Computed values

AM05 predicts that a neutral H interstitial in Ge4SnSiN8 (R3m) (28-atom cell) has a calculated max. energy gap near EF of 1.287 eV and a calculated highest occupied to lowest unoccupied eigenvalue gap of 0.000 eV. HSE06@PBE gives the v_P[0] defect in KSbP₂S₇ (C2, No. 5) (33 atoms per supercell) a calculated max. energy gap near EF of 1.313 eV, a calculated highest occupied to lowest unoccupied eigenvalue gap of 1.064 eV, a M_tot per cell of 1 μ_B and a largest single-site spin moment (m_max) of 0.164 μ_B. PBE+D3(BJ) gives the In_Zn defect in ordered Mg₀.₂₅Zn₀.₇₅O (Pm-3m, No. 221) (substitution level 1/12) a calculated max. energy gap near EF of 0.666 eV and a calculated highest occupied to lowest unoccupied eigenvalue gap of 0.000 eV. Measurements on Mg0.25Zn0.75O (alloy, wurtzite, P63mc) find a band gap of 3.8 eV (film, 300 K, optical absorption). HSE06@PBE predicts that ordered Ge₁.₅Si₁.₅N₄ (R3, No. 146) has a calculated max. energy gap near EF of 4.309 eV and a calculated highest occupied to lowest unoccupied eigenvalue gap of 4.309 eV. HSE06 hybrid DFT gives the Asᵢ[0] defect in Al₃NPAs (Imm2, No. 44) (30 atoms per supercell) (remark: doubtful) a calculated max. energy gap near EF of 0.797 eV. DFT-LDA predicts that a neutral Ga vacancy (site 1 of 3) in GaAlSb2 (Pm) (24-atom cell) has a calculated max. energy gap near EF of 0.290 eV and a calculated highest occupied to lowest unoccupied eigenvalue gap of 0.000 eV. HSE06@PBE gives the Oᵢ[0] defect in willemite-II silicon nitride (I-43d, No. 220) (28 atoms per supercell) a calculated max. energy gap near EF of 4.866 eV and a calculated highest occupied to lowest unoccupied eigenvalue gap of 4.866 eV. Measurements on undoped Si3N4 (amorphous) find a band gap of 5.0 eV (stoichiometric). DFT (PBE) gives Cd substituting for Al in GaAlN2 (R3m) (1 in 7) a calculated max. energy gap near EF of 2.266 eV and a calculated highest occupied to lowest unoccupied eigenvalue gap of 0.000 eV. PBE+D3 predicts that the Au_Cd defect (site 3 of 3) in ordered Mg₀.₃₇₅Cd₀.₆₂₅Te (Amm2, No. 38) (substitution level 1/10) has a calculated max. energy gap near EF of 0.707 eV and a calculated highest occupied to lowest unoccupied eigenvalue gap of 0.000 eV. r2SCAN meta-GGA gives the Sn_Al defect (next to 1 As and 3 P) in ordered Ga₀.₆Al₀.₄P₀.₆As₀.₄ (Cm, No. 8) (substitution level 1/6) a calculated max. energy gap near EF of 1.656 eV and a calculated highest occupied to lowest unoccupied eigenvalue gap of 0.000 eV. rev-vdW-DF2 predicts that the S_O defect (next to 1 Hf, 1 Ti and 1 Zr) in ordered Hf₀.₅Zr₀.₂₅Ti₀.₂₅O₂ (C222, No. 21) (substitution level 1/32) has a calculated max. energy gap near EF of 2.308 eV and a calculated highest occupied to lowest unoccupied eigenvalue gap of 2.308 eV. DFT (PBE) predicts that a neutral O vacancy (2-fold site) in BiVO4 (Pbcn) (48-atom cell) has a calculated max. energy gap near EF of 2.019 eV and a calculated highest occupied to lowest unoccupied eigenvalue gap of 0.000 eV.